Simulation summary

Task: estimate the DFT-PBEsol result for hexagonal FeGe [P6/mmm].
Answer: volume 13.8 Å3/atom
As measured, FeGe (P213) has a volume of 12.89 Å³/atom (diffraction).

Q: What does DFT-PBEsol give for fcc copper (-1% uniaxial strain along [110])?
A: The volume is 11.3 Å3/atom.
Measurements on unstrained Cu (Fm-3m) find a volume of 11.81 Å³/atom (diffraction).

Q: What does BEEF-vdW give for Ta₆O [C2/m] (+2.4% biaxial strain in the (001) plane)?
A: The volume is 17.0 Å3/atom.

Task: estimate the MACE-MPA-0 (machine-learned potential) result for LiScCuAl [F4̄3m].
Answer: volume 15.3 Å3/atom

Task: estimate the TM result for RbScS₂ [P6₃/mmc].
Answer: volume 23.9 Å3/atom
Measurements on RbScS2 (R-3m) find a volume of 23.98 Å³/atom (293 K, diffraction).

Q: What does revTPSS give for SiGe [P6₃mc] (+0.5% biaxial strain in the (10-10) plane)?
A: The volume is 21.7 Å3/atom.

Q: What does BEEF-vdW give for Ba2MgO3 [Immm]?
A: The volume is 17.7 Å3/atom.

Q: What does DFT-r2SCAN give for Nb₄Mo [I4/m]?
A: The volume is 17.5 Å3/atom.

Task: estimate the vdW-DF3-opt2 result for Pt2Ge2TeS [P21] (at 5 GPa).
Answer: volume 18.4 Å3/atom

Task: estimate the SevenNet-0 (machine-learned potential) result for In3NAs2 [P3m1] (+3% uniaxial strain along [0001]).
Answer: volume 25.0 Å3/atom

Task: estimate the HISS result for L12 Pt₃Ag [Pm3̄m].
Answer: volume 15.4 Å3/atom
Measurements on Pt3Ag (Pm-3m) find a volume of 14.83 Å³/atom (diffraction).

Task: estimate the DFT-HSE06 result for VIr₂Zn [P4/mmm].
Answer: volume 13.7 Å3/atom

Task: estimate the DFT-r2SCAN result for CsK₂ScP₂O₈ [P3̄m1].
Answer: volume 14.8 Å3/atom
Experiment gives it a volume of 14.72 Å³/atom (293 K, diffraction).

Q: What does PET-OMat-S (machine-learned potential) give for TaZnPtNi [I-4m2]?
A: The volume is 14.5 Å3/atom.

Q: What does DFT-PBEsol give for Cs₂CdO₂ [I4/mmm]?
A: The volume is 27.3 Å3/atom.

Task: estimate the r2SCAN+rVV10 result for NiRhCo₈ [P4/m].
Answer: volume 11.1 Å3/atom